Calculations on the Mn-Co-Ga compound MnCoGa$_2$ in P4/mmm, no. 123 with GGA-PBEsol yield a volume of 12.1 Å³ per atom. In the lab, MnCoGa2 (Fm-3m) shows a volume of 12.47 Å³/atom (diffraction). Calculations on bcc nickel with SevenNet-l3i5 (machine-learned potential) yield a volume of 10.9 Å³ per atom. In experiments on Ni (Fm-3m), the volume is 10.94 Å³/atom (diffraction). Calculations on B1 tantalum monocarbide with r²SCAN yield a volume of 11.1 Å³ per atom. As measured, TaC (Fm-3m) has a volume of 11.04 Å³/atom (diffraction). With SevenNet-0 (machine-learned potential), we obtain for KBaTi$_2$O$_6$ (potassium barium titanium oxide) in P4/mmm, no. 123 a volume of 12.8 Å³ per atom. Calculations on Ta2NbGe3Si3 in C2 (+0.5% uniaxial strain along [100]) with GGA-PBEsol yield a volume of 15.1 Å³ per atom. With Buckingham (force field), we obtain for titania (TiO$_2$) in P6$_2$22, no. 180 a volume of 21.4 Å³ per atom. In experiments on TiO2 (P42/mnm), the volume is 10.41 Å³/atom (diffraction). With vdW-DF-C09, we obtain for rhombohedral Bi2Se3 in R-3m a volume of 28.6 Å³ per atom. As measured, Bi2Se3 (R-3m) has a volume of 28.38 Å³/atom (diffraction). With GGA-PBEsol, we obtain for TaNb$_3$VN$_5$ (tantalum niobium vanadium nitride) in R3m, no. 160 (under 4 GPa pressure) a volume of 10.0 Å³ per atom. Calculations on Si$_4$Ge$_2$CSn in P3m1, no. 156 (27% unlike-species pairs, P3m1 ordering) with GGA-PBEsol yield a volume of 19.7 Å³ per atom. Calculations on LiSbS2 in C2/c (+1.6% uniaxial strain along [010]) with GGA-PBEsol yield a volume of 20.0 Å³ per atom. With GGA-PBE, we obtain for Ge$_2$Si$_3$C$_5$ in P3m1, no. 156 a volume of 11.3 Å³ per atom. Calculations on ZrTiO4 in P21 with DFT-LDA yield a volume of 10.3 Å³ per atom. Calculations on K$_4$ZnHgCl$_8$ (potassium zinc mercury chloride) in Pm, no. 6 with r²SCAN yield a volume of 29.9 Å³ per atom. With r²SCAN, we obtain for the Nb-Mo-Ir-Pt compound Nb$_2$Mo$_4$IrPt in Pm, no. 6 a volume of 16.0 Å³ per atom. With GGA-PBEsol, we obtain for Hf5ZrN6 in P2/m (-1% uniaxial strain along [010]) a volume of 11.4 Å³ per atom. Calculations on the Cr-Mn-Pt-Cd compound CrMnPt$_2$Cd$_2$ in R3m, no. 160 with PET-OMat-S (machine-learned potential) (remark: not the ground state) yield a volume of 21.3 Å³ per atom. With GGA-PBE, we obtain for Hf$_8$O$_{13}$ (hafnium oxide) in R$\bar{3}$, no. 148 (under biaxial strain of -0.8% in the (10$\bar{1}$0) plane) a volume of 14.0 Å³ per atom. With GGA-PBE, we obtain for Sr$_2$TiNbO$_6$ (strontium titanium niobium oxide) in P4/mmm, no. 123 (under biaxial strain of -2% in the (001) plane) a volume of 12.5 Å³ per atom. With MACE-MPA-0 (machine-learned potential), we obtain for CdMn$_3$Te$_4$ (cadmium manganese telluride) in P$\bar{3}$m1, no. 164 (under 4.5 GPa pressure) a volume of 22.4 Å³ per atom. With LAK, we obtain for Ti$_2$WN$_3$ (titanium tungsten nitride) in I4/mmm, no. 139 a volume of 10.0 Å³ per atom. Calculations on TiV2NbO8 in Cmmm (-1.2% biaxial strain in the (100) plane) with GGA-PBEsol yield a volume of 10.2 Å³ per atom. Calculations on Na$_6$SbBi in P$\bar{6}$m2, no. 187 (under uniaxial strain of +2% in the [0001] direction) with DFT-LDA yield a volume of 28.6 Å³ per atom. Calculations on CoFe in Cm with MACE-MPA-0 (machine-learned potential) yield a volume of 11.6 Å³ per atom. In the lab, CoFe (Pm-3m) shows a volume of 11.66 Å³/atom (diffraction). Calculations on KLaHfSnO6 in P4mm with MACE-MPA-0 (machine-learned potential) yield a volume of 13.9 Å³ per atom.